DFT results

GaScYN3 (P3m1)
functional: PET-OMAD-S (machine-learned potential)
compression modulus: 187 GPa

NiPdCoFe (Pmmm)
functional: MACE-MPA-0 (machine-learned potential)
compression modulus: 181 GPa

AgInO (C2/c)
functional: DFT (PBEsol)
compression modulus: 57 GPa

cubic BaZrO3 (Pm-3m)
functional: DFT (PBEsol)
compression modulus: 164 GPa

cubic perovskite TiBaO3
functional: DFT (PBE)
compression modulus: 164 GPa
measured: bulk modulus 200 GPa (cubic perovskite)

Pb4PtRh (I422)
functional: PET-OMAD-S (machine-learned potential)
compression modulus: 84 GPa

CsCl-type AlPt
functional: DFT (PBE)
compression modulus: 184 GPa

Zn3Nb (Pm-3m), fixed MnZn3 cell
functional: DFT (PBEsol)
compression modulus: 232 GPa

In2Al5P7 (R3m)
functional: PET-OMAD-S (machine-learned potential)
compression modulus: 77 GPa

GeSe (Pnma), fixed GeS cell
functional: r2SCAN+rVV10
compression modulus: 52 GPa
measured: unstrained GeSe (Pnma): bulk modulus 37.9 GPa

PbCdCs2Br6 (Fm-3m)
functional: PET-MAD-S 1.6 (machine-learned potential)
compression modulus: 24 GPa

alpha-CsPbI3 (Pm-3m)
functional: PET-OMat-S (machine-learned potential)
compression modulus: 15 GPa
measured: CsPbI3 (orthorhombic Pnma): bulk modulus 27.7 GPa (298 K, synchrotron XRD)

AlV4Te8 (F-43m)
functional: SevenNet-l3i5 (machine-learned potential)
compression modulus: 43 GPa

Al2W3Ti3C4 (P3m1)
functional: PET-OMAD-S (machine-learned potential)
compression modulus: 203 GPa

GePb4 (R-3m)
functional: MACE-MPA-0 (machine-learned potential)
compression modulus: 29 GPa

LaBiO3 (R3c), at a pressure of 5 GPa
functional: CHGNet 0.3.0 (machine-learned potential)
compression modulus: 72 GPa

LuNbO4 (P2/c)
functional: r2SCAN meta-GGA
compression modulus: 167 GPa

rock-salt PbSe (Fm-3m)
functional: DFT (PBE)
compression modulus: 47 GPa
measured: bulk modulus 47.7 GPa (cubic, from single-crystal elastic constants)

AlGaNP (P3m1)
functional: PET-OMat-S (machine-learned potential)
compression modulus: 99 GPa

EuPd2Ge2 (P4/nmm)
functional: PET-OMat-S (machine-learned potential)
compression modulus: 90 GPa

YSc4N5 (C2/m)
functional: PET-MAD-S 1.6 (machine-learned potential)
compression modulus: 179 GPa

wurtzite ZnS, B4-type starting model
functional: DFT (PBEsol)
compression modulus: 98 GPa
measured: bulk modulus 76 GPa (single crystal)

V4HfN5 (Immm)
functional: GFN1-xTB (tight binding)
compression modulus: 182 GPa

LiCuGa2Se4 (I-4)
functional: SevenNet-l3i5 (machine-learned potential)
compression modulus: 44 GPa

WN (P63mc)
functional: CHGNet 0.3.0 (machine-learned potential)
compression modulus: 263 GPa
measured: WN (P-6m2): bulk modulus 383 GPa

Hg6SSe5 (P3m1), fixed Cd6SSe5 cell
functional: DFT (PBEsol)
compression modulus: 59 GPa

Al2Ag2CoTi (Amm2)
functional: PET-OMat-S (machine-learned potential)
remark: doubtful: it relaxed to a cell whose proportions differ from the given one's by over 8%
compression modulus: 113 GPa

WO3 (Pm-3m)
functional: PET-MAD-S 1.6 (machine-learned potential)
compression modulus: 221 GPa
measured: WO3 (P21/c): bulk modulus 27 GPa

Al10NiW (P312)
functional: PET-OMat-S (machine-learned potential)
compression modulus: 111 GPa

K2TaSbO6 (Fm-3m)
functional: r2SCAN meta-GGA
compression modulus: 192 GPa

Rh2Sb (Fm-3m)
functional: MACE-MPA-0 (machine-learned potential)
compression modulus: 147 GPa

zinc-blende InP
functional: DFT-LDA
compression modulus: 70 GPa
measured: bulk modulus 71.1 GPa (zincblende, ultrasonic)